Zn7S4Se3 in R3m, (0001)-plane biaxial strain: +1.6%; DFT-PBEsol; volume: 21.0 Å³ per atom
MnGa4 in Im-3m; DFT-PBE; lattice constant a: 5.611 Å; density: 6.276 g/cm³; mean distance to the nearest neighbour: 2.430 Å [lab value: a = 5.596 Å (cubic PtHg4 type, 300 K, powder X-ray diffraction)]
HfSnSe2Te2, two-dimensional crystal; r²SCAN+rVV10; density of states within about 0.2 eV of the Fermi level: 0.227 states/eV per atom
BaAg2O2 in I41/amd, +1% biaxial strain in the (110) plane; DFT-PBEsol; volume: 18.3 Å³ per atom
AsTaF8 in Cmmm; PET-MAD-S 1.6+D3(BJ) (machine-learned potential); volume: 14.1 Å³ per atom
W3Mo3Co7 in R3m, cell parameters taken from Nb3Mo3Co7; BLYP; net magnetic moment: 0.11 μB per atom
HfZr2TiN4 in Pmm2; DFT-PBE; volume: 11.4 Å³ per atom
ZnGeBr6, two-dimensional crystal; DFT (LDA); calculated band gap: 1.42 eV
Cd6Se5Te in R3, uniaxial [0001] strain of +3%, laterally clamped; PET-OMAD-S (machine-learned potential); energy relative to the unstrained cell: 6.266 meV/atom; uniaxial stress, positive in tension: 2.266 GPa
WNi2Al in Fm-3m, at 8 GPa; PET-OMAD-S (machine-learned potential); lowest optical phonon at the zone centre (negative if imaginary): 155.7 cm⁻¹
Sc2O2Se in I4/mmm; DFT-PBEsol; calculated smallest direct gap: 2.029 eV
Bi2IBr in Cm; PBE+D3(BJ); lattice constant a: 14.14 Å; lattice constant b: 4.314 Å; lattice constant c: 19.47 Å; density: 6.998 g/cm³; mean distance to the nearest neighbour: 3.015 Å; β of the conventional cell: 93.57 °
BeTeO4 in I-4; DFT-r2SCAN; elastic constant C33: 48.36 GPa; elastic constant C44: 19.25 GPa; Poisson's ratio (Hill average): 0.187; longitudinal speed of sound in a polycrystal: 3.627 km/s; transverse speed of sound in a polycrystal: 2.251 km/s; elastic Debye temperature: 300.8 K
Pt2GeSi in Pmn2_1; DFT-PBEsol; lattice constant a: 3.638 Å; lattice constant b: 5.707 Å; lattice constant c: 5.993 Å; density: 13.10 g/cm³; mean distance to the nearest neighbour: 2.460 Å; shortest distance from Si to its first shell of neighbours: 2.424 Å
Zn3SeTe2 in Imm2; DFT-PBEsol; transverse speed of sound in a polycrystal: 2.120 km/s; elastic Debye temperature: 237.9 K
TaBiV2O10 in Pm, at 6 GPa; DFT-PBE; calculated band gap: 0.25 eV
BiSbSeTe2 in R3m; MS2 (remark: doubtful: it includes the strain energy of another functional's geometry); formation energy: -0.22 eV per atom
AgAsSe2 in R-3m, at 2 GPa; PW91; density of states within about 0.2 eV of the Fermi level: 0.122 states/eV per atom
TiTaW2Co12 in Amm2, -0.75% biaxial strain in the (001) plane; DFT (LDA); density of states within about 0.4 eV of the Fermi level: 0.961 states/eV per atom
HfWSiPd in Pmmm, at 10 GPa; LDA (VWN); calculated band gap: 0.00 eV
Cr6Cu2CN in Fm-3m, (111)-plane biaxial strain: +3.6%; CHGNet 0.3.0 (machine-learned potential); volume: 11.3 Å³ per atom
ZrRu2N3 in I4/mmm; MACE-MPA-0 (machine-learned potential) (remark: without LO-TO splitting); highest zone-center phonon frequency: 526 cm⁻¹
Sb2Se3 in Pnma, (100)-plane biaxial strain: -1%; PET-OMAD-S+D3(BJ) (machine-learned potential); energy relative to the unstrained cell: 1.445 meV/atom; mean in-plane stress, positive in tension: -0.922 GPa
cubic SrTiO3, (001)-plane biaxial strain: -0.8%; PET-OMAD-S (machine-learned potential); energy relative to the unstrained cell: 1.769 meV/atom; mean in-plane stress, positive in tension: -3.067 GPa